Computed values

ZrPtGe2 (zirconium platinum germanide) in Pmn21, (010) surface, 12.5 Å thick film by DFT-PBE => mean distance to the nearest neighbour 2.623 Å, distance between the film's outermost nuclei 11.13 Å, shortest distance between two atoms 2.534 Å
GeFe2O4 in I41/amd by MS2 => density of states within about 0.4 eV of the Fermi level 0.236 states/eV per atom, spin polarisation near the Fermi level -97.80 %, largest spin moment on one atom 3.604 μB [experiment: GeFe2O4 (Fd-3m): ordered moment = 4.05 μB (for Fe, the largest amplitude of a modulated moment, at 1.8 K, by neutron diffraction, on a powder)]
NiSi2 in Fm-3m, (110) surface, 5.8 Å film by revPBE (remark: doubtful: it includes the strain energy of another functional's geometry) => surface energy 1.21 J/m2
bcc elemental antimony by PBE+D3 (remark: doubtful) => density of states within about 0.4 eV of the Fermi level 0.626 states/eV per atom